Simulation summary

chalcopyrite magnesium silicon arsenide in I-42d, tetragonal (temperature: 300) was studied in HSE06 hybrid DFT, where its lattice thermal conductivity along the c axis at room temperature (BTE, HSE06) equals 19.89 W/mK.
defect chalcopyrite HgGa2S4 in I-4 was studied in r2SCAN meta-GGA, where its total (electronic + ionic) dielectric constant equals 11.
TiV2C in Cmcm, orthorhombic was studied in phonons alone in r2SCAN, at 300 K, where its electronic mean free path ℓ at room temperature from r²SCAN, with any spin–orbit coupling correction included equals 3.3 nm and its phonon-limited electrical resistivity at room temperature equals 47.23 uOhm cm.
the CuNi4Se8(211) surface in F-43m, cubic was studied in r2SCAN meta-GGA, where its surface energy γ equals 0.5 J/m^2.
Li4Cr5Ti3O16 in Cm, monoclinic was studied in r2SCAN+U, at 300 K with vibrations, where its vibrationally corrected r²SCAN+U equilibrium volume at room temperature equals 10.01 A^3/atom.
Within r2SCAN meta-GGA, Ga3VO7 in R3m (remark: without LO-TO splitting) is found to have a top zone-centre optical mode of 1014 cm-1.
the MnCoGa2(103) surface in P4/mmm, tetragonal was studied in r2SCAN meta-GGA, where its WF equals 4.4 eV.
Within r2SCAN meta-GGA, the half-Heusler yttrium platinum antimonide(110) surface is found to have a surface energy γ of 1.2 J/m^2.
Within r2SCAN+rVV10, the (112) surface of CaZn2Ge2 in I4/mmm is found to have a WF of 4.2 eV.
As measured, MgAuGa (P-62m) has a volume of 17.62 Å³/atom (296 K, diffraction). Within r2SCAN meta-GGA, MgAuGa in P-62m, hexagonal is found to have a volume per atom of 18 A^3/atom.
Within r2SCAN+rVV10, Cu2SiSeS2 in Imm2, orthorhombic is found to have a shear modulus of 36 GPa and a Young's modulus of 95 GPa.
Within r2SCAN meta-GGA, Lu2WO6 in P2/c is found to have a D_calc of 9.75 g cm⁻³, a decomposition energy ΔE_d (compound minus competing phases) of -48 meV/atom and an E_coh of 7.02 eV/atom.
Within r2SCAN meta-GGA, MgInAlTe4 in I-4, tetragonal is found to have a net magnetization of 0.0 Bohr magnetons per atom.
Within Meep, on r2SCAN, Zr5CuIn3 in P-62m, hexagonal is found to have a dense-line contrast of the mask of 94.7 % and a mask-induced best-focus difference between two pitches of 5.7 nm.
Within PBEsol+DMFT at 600 K with no U on the anions, paramagnetic, at long wavelengths, MnPtSO6 in P-31c is found to have a DMFT refractive index n in the long-wavelength limit of 2.46.
Within r2SCAN meta-GGA, GaAl3O6 in P-1, triclinic is found to have a shear modulus of 104 GPa and a Young's modulus of 266 GPa.